First-principles data

formula	theory	mean density of states in a window of roughly ±0.2 eV centred on E$_F$ [states/eV per atom]	spin polarisation in the vicinity of the Fermi level [%]	largest on-site spin moment [Bohr magnetons]	experiment
corundum-type V$_2$O$_3$	LAK	0.338	100	1.891	ordered moment = 1.2 μB (for V)
L12 Ni$_3$Al	HSE06	0.212	18.12	0.556	ordered moment = 0.075 μB (cubic Cu3Au type (L1_2), for Ni, magnetisation)